Computed values

[band alignment in G0W0 (on r²SCAN's bands)] orthorhombic TlOCl (Pmmn, #59), (001) surface plane: ionisation energy by G0W0 = 8.50 eV, electron affinity by G0W0 = 6.67 eV
[r²SCAN+rVV10] h-BN (P6_3/mmc, #194): magnetic moment = 0.00 μB/atom
[vdW-DF-cx] monoclinic CaGeCl4 (P2/c, #13): magnetic moment = 0.00 μB/atom
[our DFT code (r²SCAN)] Zn-doped InSe (10^15.3 cm⁻³) grown at 600 °C with an anion share of 1: log10 of the holes per cm³ = 15.25, acceptor level = 0.0880 eV, log10 of the compensating charge per cm³ = 14.33, supersaturation = -0.330 eV
[DFT (r2SCAN)] monoclinic CaPb2UO6 (P2_1/c, #14): formation energy = -2.52 eV/atom
[DFT (r2SCAN)] orthorhombic PaSi (Cmcm, #63), (021) surface plane: surface energy = 1.61 J/m2
[r²SCAN+rVV10] orthorhombic ZrPt (Pmma, #51), (110) surface plane: work function = 4.00 eV
[r²SCAN+rVV10] cubic BaSrAuGa (F-43m, #216), (211) surface plane: surface energy = 0.73 J/m2
[optB86b-vdW] trigonal ZrCl (P-3m1, #164): volume = 21.9 Å³/atom [experiment: ZrCl (R-3m): volume 22.37 Å³/atom (diffraction)]
[VASP (rev-vdW-DF2)] zeolitic SiO2 (IZA code LAU) under 0.8 bar at 335 K, 20% Xe, balance Kr, regeneration at 0.02 bar: working capacity = 0.645 mmol/g
[DFT (r2SCAN)] rhombohedral BaCu2AsF (R-3m, #166): density = 6.44 g/cm³, energy above competing phases = 62 meV/atom, cohesive energy = 4.22 eV/atom, states at Fermi level = 0.11 per eV per atom
[DFT (r2SCAN)] orthorhombic Th2As2N (Cmcm, #63): density = 9.05 g/cm³, energy above competing phases = 210 meV/atom, cohesive energy = 5.91 eV/atom, states at Fermi level = 0.35 per eV per atom
[DFT (r2SCAN)] ThRu2As2 (I4/mmm): magnetic moment = 0.00 μB/atom
[r²SCAN+rVV10] rhombohedral SrPo(BO3)2 (R-3, #148): magnetic moment = 0.00 μB/atom
[hybrid DFT (HSE06)] orthorhombic CsTl2I3 (Immm, #71): calculated least direct gap = 2.83 eV
[rev-vdW-DF2] monoclinic HgI2 (C2/m, #12), ISPIN = 1: formation energy = -0.24 eV/atom [experiment: HgI2 (α (red, tetragonal), P42/nmc): formation enthalpy -105.4 kJ/mol, or -0.3641 eV/atom (298.15 K)]
[DFT (r2SCAN)] BaAl2 (P6/mmm): density = 3.35 g/cm³, energy above competing phases = 34 meV/atom, cohesive energy = 3.34 eV/atom, states at Fermi level = 0.64 per eV per atom
[r²SCAN+rVV10] orthorhombic BiSb3Se6 (Pmn2_1, #31): density = 6.24 g/cm³, energy above competing phases = 5 meV/atom, cohesive energy = 3.04 eV/atom
[our DFT code (LDA)] TiN on 1.8 nm HfO2 and 0.7 nm SiO2, oxygen plane with 1 N: threshold voltage = -0.175 V, log10 of the gate leakage = -1.88 A/cm², channel charge = 14.1 10¹²/cm², effective work function = 4.03 eV, work of separation = 6.01 J/m²
[r²SCAN+rVV10, averaged at 300 K] triclinic LiAsClF5 (P1, #1): mean hole mass = 7.49 mₑ
[DFT (r2SCAN)] tetragonal InAlS3 (I4_1/amd, #141): shear modulus = 31 GPa, Young's modulus = 79 GPa
[DFT (r2SCAN)] Si: silicon with 1 B and 2 O added, and 2 Si removed, in charge state −1, structure ff365e: energy from the start = -1.76 eV
[rev-vdW-DF2] triclinic Pb7PtI16 (P-1, #2), ISPIN = 1: density = 6.11 g/cm³
[DFT (r2SCAN)] B3 BeTe, (110) surface plane: semilocal ionisation energy = 5.41 eV, semilocal electron affinity = 3.06 eV
[DFT (r2SCAN)] pyrochlore Sc2Si2O7 (Fd-3m, #227): density = 4.28 g/cm³, energy above competing phases = 68 meV/atom, cohesive energy = 6.76 eV/atom [experiment: density 4.28 g/cm³ (pyrochlore)]
[DFT (r2SCAN)] cubic CaSc2Se4 (Fd-3m, #227): volume = 27.4 Å³/atom
[r²SCAN with independent particles and G0W0's gap, at 589 nm] monoclinic Sr3Ca5Hf4O16 (C2, #5), gap: G0W0, wavelength: 589, thickness: 500: refractive index at 589 nm, if that lies below the direct gap = 1.82, birefringence at 589 nm, if that lies below the direct gap = 0.011
[DFT (r2SCAN)] ZnF2 (Fm-3m): calculated least direct gap = 5.01 eV [experiment: ZnF2 (P42/mnm): band gap 7.0 eV]
[DFT (r2SCAN)] YPd2Sn (Fm-3m): magnetic moment = 0.00 μB/atom
[PBEsol barriers and modes in the five-frequency model] solute Sb in host Ag (T = 370 °C, −0.5 GPa applied) (remark: positive pressure is hydrostatic tension): log10 of the solute's D in cm²/s = -14.51
[r²SCAN+rVV10] cubic BaPtGa (P2_13, #198), (110) surface plane: work function = 2.27 eV
[DFT (r2SCAN)] orthorhombic Li2SiO3 (Cmc2_1, #36): bulk modulus = 82 GPa